## BaO (P63/mmc)
HSE06 results
computed band-gap energy: 3.5 eV
experimental value: BaO (phase not stated): band gap = 3.8 eV (123 to 303 K)

## CdAl2O(BO3)2 (R32)
HSE06 results
computed band-gap energy: 5.4 eV

## orthorhombic MgAl2SiN4 (Pmn21)
DD-r²SCANH results
computed band-gap energy: 6.7 eV

## marcasite-type osmium diphosphide (Pnnm)
HSE06 results
computed band-gap energy: 1.4 eV
experimental value: band gap = 1.2 eV (powder, 300 K, optical reflectance)